First-principles data

tetragonal lead titanium oxide (P4mm, No. 99), -1.6% biaxial strain in the (001) plane; revTPSS (remark: doubtful: it relaxed to a cell whose proportions differ from the given one's by over 8%); cell volume per atom 12.3 Å³ per atom [experiment: unstrained PbTiO3 (P4mm): volume = 12.62 Å³/atom (298 K, diffraction)]
LaYPt4Si4 (Cmmm), +0.5% uniaxial strain along [100]; DFT (PBEsol); cell volume per atom 17.8 Å³ per atom